| Compound | Symmetry | Method | Remark | V/N [Å³ per atom] | experiment |
|---|---|---|---|---|---|
| TiMo2S3Se3 | Cm | rVV10 | - | 20.1 | - |
| orthorhombic CdPdMnTi | Pmmm | DFT-r2SCAN | doubtful | 16.5 | - |
| orthorhombic AlInBSb3 | Imm2 | DFT-PBEsol | - | 26.7 | - |
| rhombohedral ScSbO3 | R3m | MACE-MPA-0+D3(BJ) (machine-learned potential) | - | 14.9 | - |
| orthorhombic FeZrH | Pmma | PET-OMat-S (machine-learned potential) | - | 11.5 | - |
| tetragonal RhIrLaAs2 | P4/nmm | DFT-r2SCAN | - | 18.7 | - |
| rhombohedral GaV2C | R-3m | DFT-r2SCAN | - | 11.9 | - |
| TiCo8 | I4/mmm | EAM (force field) | - | 11.8 | - |
| orthorhombic Ba2Si3 | Cmcm | DFT-r2SCAN | - | 27.4 | - |
| orthorhombic RuRe3 | Imm2 | DFT-r2SCAN | - | 14.4 | - |
| Ca5Li | P-1 | DFT-r2SCAN | - | 39.8 | - |
| Te2SeSO8 | Cm | DFT-HSE06 | - | 15.6 | - |
| orthorhombic MoTaS2Se2 | Pmc2_1 | r2SCAN+D3(BJ) | - | 20.2 | - |
| orthorhombic ordered Hf3Co2Si1.5Ge1.5 | Amm2 | SevenNet-0 (machine-learned potential) | - | 15.7 | - |
| tungstenite (WS2) | P6_3/mmc | vdW-DF-C09 | - | 17.4 | volume = 17.68 Å³/atom (diffraction) |
| orthorhombic Cd3PbSSe3 | Pmm2 | DFT-HSE06 | - | 30.5 | - |